## Y4Co19Ir (Imm2)
r2SCAN results
total magnetic moment per atom: 1.31 Bohr magnetons per atom

## Mn2GeWO6 (R3, #146)
r²SCAN+U results
maximum magnetic moment on an individual atom: 4.14 Bohr magnetons
net magnetization: 0.00 T
E(lowest non-FM order) − E(FM): -76 meV per magnetic atom

## Al4O5 (aluminum oxide) (P21/c, #14)
r2SCAN results
enthalpy of formation: -3.01 eV/atom

## BiAg2IO6(0001) slab (R-3, #148)
r²SCAN+rVV10 results
surface energy per unit area: 0.83 J m⁻²

## V2O5 (Pnma)
HSE06 results
computed direct band gap: 3.78 eV
lab value: V2O5 (Pmmn): smallest direct gap = 2.3 eV (powder, diffuse reflectance)

## BaGe2O4 (P21/c, #14)
r2SCAN results
enthalpy of formation: -2.12 eV/atom

## GdCo (I41/amd)
r2SCAN results
bulk modulus B0: 53 GPa

## ScBi3As4 (scandium bismuth arsenide) (Pm, #6)
r²SCAN+rVV10 results
enthalpy of formation: -0.39 eV/atom